{"formula": "Sr2ZnBi2", "sg": "Ibam, no. 72", "case": "+2.4% strain applied along the [001] axis", "xc": "SevenNet-l3i5 (machine-learned potential)", "mean atomic volume [Å³ per atom]": 35.2}
{"formula": "MoReS4", "sg": "P-6m2, no. 187", "xc": "DFT-PBEsol", "density of states within about 0.2 eV of the Fermi energy [states/eV per atom]": 0.601, "highest spin magnetic moment among all atomic sites [μB]": 0.000}
{"formula": "CdBe4Se5", "sg": "I-4m2, no. 119", "xc": "SevenNet-0+D3(BJ) (machine-learned potential)", "enthalpy of formation [eV per atom]": -0.71}
{"formula": "MgLa2S4", "sg": "Fd-3m, no. 227", "case": "external pressure of 4.5 GPa", "xc": "DFT-PBEsol", "lowest zone-centre optic mode frequency (negative when imaginary) [cm⁻¹]": -28.69, "mean electronic dielectric constant ε∞": 5.749, "zero-frequency electronic refractive index (directional average)": 2.398, "refractive index difference ne − no": 0.000}
{"formula": "Li2ZrWO6", "sg": "R3, no. 146", "case": "-4.5% (0001) biaxial strain, out-of-plane dimension fixed", "xc": "DFT-PBE", "nearest-neighbor distance averaged over all atoms [angstrom]": 1.901, "shortest Li–neighbor distance in the first coordination shell [angstrom]": 1.902, "longest Li bond length in the first coordination shell [angstrom]": 2.194}
{"formula": "SnSiGe2", "sg": "Pmm2", "case": "-1% biaxial strain in the (010) plane", "xc": "r2SCAN0", "remark": "doubtful: the step to a band edge, which was taken from another method's bands, may not hold here", "computed Eg (direct) [eV]": 1.378}
{"formula": "ThIr2Si2", "sg": "P4/nmm, no. 129", "case": "(001) plane strained biaxially by +3%", "xc": "DFT-PBEsol", "lowest zone-centre optic mode frequency (negative when imaginary) [cm⁻¹]": 72.12}
{"formula": "thorium dodecaboride", "sg": "Fm-3m, no. 225", "case": "external pressure of 5 GPa", "xc": "DFT-PBEsol", "density of states within about 0.4 eV of the Fermi energy [states/eV per atom]": 0.127}
{"formula": "2H-SiC", "sg": "P63mc", "case": "+0.5% uniaxial strain along [0001]", "xc": "HSE06@PBE", "computed Eg (direct) [eV]": 5.076, "experiment": "unstrained SiC (3C, F-43m): smallest direct gap 6.0 eV (298 K)"}
{"formula": "nickel monoboride", "sg": "P63/mmc, no. 194", "case": "lattice fixed to that of RhB", "xc": "DFT (LDA)", "magnetization M [μ_B/atom]": 0.00}
{"formula": "In2GaAlO6", "sg": "Cm, no. 8", "case": "+6.75% shear, axes [001] and [010]", "xc": "MACE-MPA-0 (machine-learned potential)", "strain energy per atom [meV/atom]": 2.556, "shear stress [GPa]": 0.936}
{"formula": "AuAg3", "sg": "Cmmm, no. 65", "case": "+3% strain applied along the [001] axis", "xc": "rSCAN", "remark": "doubtful", "average Fermi velocity [10⁵ m/s]": 11.98}
{"formula": "fcc iridium", "sg": "Fm-3m, no. 225", "xc": "SCAN", "K0 [GPa]": 408, "experiment": "bulk modulus 355 GPa"}
{"formula": "SrCa2F6", "sg": "P-3m1, no. 164", "xc": "DFT-PBE", "effective mass of electrons [m_0]": 0.54}
{"formula": "BaPbHf2O6", "sg": "P4/mmm, no. 123", "xc": "DFT (LDA)", "C33 [GPa]": 382.0, "C44 [GPa]": 81.78, "Voigt-Reuss-Hill Poisson ratio ν_VRH": 0.270, "polycrystalline longitudinal sound velocity [km s⁻¹]": 5.843, "transverse sound velocity vt of the polycrystalline aggregate [km s⁻¹]": 3.280, "elastic Debye temperature θD [K]": 453.1}
{"formula": "ZrGe3O8", "sg": "Pm, no. 6", "xc": "MACE-MPA-0 (machine-learned potential)", "enthalpy of formation [eV per atom]": -2.11}